Computed values

compound, symmetry, system, theory, remark, atomic volume [A^3/atom], experiment
GaAl3P3Sb, R3m, -, PET-OMat-S (machine-learned potential), -, 23.0, -
L12 InPt3, -, +1.2% [001] uniaxial strain, DFT-r2SCAN, -, 16.2, unstrained InPt3 (Pm-3m): volume 15.86 Å³/atom (diffraction)
MoTa2Ti, Fm-3m, -, optB88-vdW, -, 17.0, -
Lu4C3, I-43d, -, SevenNet-l3i5 (machine-learned potential), -, 15.9, -
Nb3TiB4, Pmm2, -, optB86b-vdW, -, 11.2, -
ZnCuCa2, R3m, -, rVV10, -, 27.7, -
NiTiZr2, P4/mmm, -, EAM (force field), -, 17.9, -
Co4SiGe, P4/mmm, -, HISS, "doubtful: the cells may be in different spin or electronic states, so their differences needn't come from the stated change", 15.1, -